Computed values

Measurements on Cd0.25Zn0.75O (alloy, P63mc) find a band gap of 2.46 eV (film, near-band-edge luminescence).
Task: estimate the HSE06@PBE result for triclinic ordered Cd<sub>0.25</sub>Zn<sub>0.75</sub>O [P1, #1] (P1 chemical order, 42% hetero-pairs).
Answer: calculated band gap 1.95 eV

Task: estimate the hybrid DFT (HSE06) result for ScAlO3 [R32] (-0.75% biaxial strain in the (10-10) plane) (remark: doubtful: the step to a band edge, which was taken from another method's bands, may not hold here).
Answer: calculated band gap 6.29 eV

Experimentally, unstrained InN (P63mc) has a band gap of 0.7 eV (approximate).
Task: estimate the WC result for indium mononitride (InN) (+0.8% axial strain in the [0001] direction).
Answer: calculated band gap 0.00 eV

Task: estimate the DFT-PBE result for monoclinic Co<sub>2</sub>GaLiO<sub>4</sub> [C2/m, #12] (+2% isotropic strain within the (001) plane).
Answer: calculated band gap 0.00 eV